As measured, Ni3Al (Pm-3m) has a saturation moment per atom of 0.0563 μB (magnetization measurement). At the PBEsol level, γ′-Ni3Al (Pm-3m) shows a net magnetic moment of 0.2 μB per atom. At the PBEsol+DMFT level, NbCoSe₂ (P4̄m2) ((001)-plane biaxial strain: +1.2%) shows a largest lasting moment of a d shell in the paramagnet of 0.489 μB, a largest instantaneous moment of a d shell of 1.712 μB and a mass enhancement of the quasiparticles of 1.620. At the PET-OMat-S (machine-learned potential) level, Ti₂NbPt₃ (Amm2) shows a lowest optical phonon at the zone centre (negative if imaginary) of -45.62 cm⁻¹. Experimentally, La2Sn2O7 (Fd-3m) has a band gap of 4.5 eV (pyrochlore). At the PBEsol level, lanthanum stannate pyrochlore shows a computed band gap of 2.8 eV. At the TASK level, Au₃RuF₇ (Imm2) shows a density of states within about 0.4 eV of the Fermi level of 0.363 states/eV per atom, a spin polarisation near the Fermi level of -34.11 % and a largest spin moment on one atom of 1.982 μB. At the MS-PBEl level, ZrNb₂SiC₄ (P3m1) shows a formation energy of 0.0 eV per atom. At the r2SCAN+rVV10 level, Sn2Pb3Se3Te2 (R-3m) (remark: doubtful: it includes the strain energy of another functional's geometry) shows a formation energy of -0.5 eV per atom. According to PBEsol, LuAlH₆ (R3̄m) (external pressure of 8 GPa) has a hole mass (harmonic mean over directions) of 0.348 m_e. According to HSE06+D3, C₆Br₄O₆Ru₂ (C2/m) (external pressure of 8 GPa) has a computed band gap of 3.4 eV. At the r²SCAN level, Ag₈In₃Sn (R3m) (+3% [0001] uniaxial strain, lateral dimensions fixed) shows a density of states within about 0.4 eV of the Fermi level of 0.342 states/eV per atom, an energy relative to the unstrained cell of 5.641 meV/atom and a uniaxial stress, positive in tension of 2.988 GPa. According to PBEsol, TaNb₁₀ (C2/m) (external pressure of 15 GPa) has a density of states within about 0.4 eV of the Fermi level of 1.275 states/eV per atom. According to r²SCAN, Pt₂Pd₃Si₄ (P3m1) has a lattice constant a of 3.620 Å, a lattice constant c of 12.80 Å, a density of 9.391 g/cm³, a mean distance to the nearest neighbour of 2.392 Å, a shortest distance from Si to its first shell of neighbours of 2.321 Å and a longest distance from Si to its first shell of neighbours of 2.544 Å. At the vdW-DF-C09 level, InCdTiCl₆ (P312) (remark: doubtful: it includes the strain energy of another functional's geometry) shows a formation energy of -1.5 eV per atom. According to RPA@r2SCAN, RuGe (P6₃/mmc) (initially NiAs-type) has an energy relative to the P213 structure of 180.7 meV/atom. At the LDA level, Cd2ZnS2Se (P3m1) shows a lowest optical phonon at the zone centre (negative if imaginary) of 35.37 cm⁻¹. At the PBEsol level, NpIn₃ (Pm3̄m) shows a computed band gap of 0.0 eV. At the optB86b-vdW level, Zr₃TiC₂Sn₂ (P3m1) (+2.4% axial strain in the [112̄0] direction) shows a density of states within about 0.2 eV of the Fermi level of 0.445 states/eV per atom. According to r2SCANh, CaZrN2 (I-42d) has a computed band gap of 3.6 eV. According to PET-OMat-S (machine-learned potential), GdSbO₄ (P2/c) has a volume of 13 Å³ per atom. According to PBEsol+D3, CsKZn2As2 (P-3m1) has a mean electron effective mass of 0.06 electron masses. According to r²SCAN, Ge7C (P-43m) (-0.8% biaxial strain in the (111) plane) has a density of states within about 0.2 eV of the Fermi level of 0.066 states/eV per atom, an energy relative to the unstrained cell of 1.777 meV/atom and a mean in-plane stress, positive in tension of -1.710 GPa. At the MACE-MPA-0 (machine-learned potential) level, cobalt digermanide (Cmce) (+4.5% biaxial strain parallel to (100), zero out-of-plane strain) shows an energy relative to the unstrained cell of 47.77 meV/atom and a mean in-plane stress, positive in tension of 10.13 GPa. In experiments on unstrained GeSe (Pnma), the smallest direct gap is 1.15 eV (single crystal, room-temperature absorption). At the GW (G0W0@r2SCAN) level, α-GeSe (Pnma) (-0.75% uniaxial strain along [010]) shows a computed smallest direct gap of 1.287 eV. At the r²SCAN level, Ti₄InGeN₂ (P6̄m2) shows a volume of 14 Å³ per atom.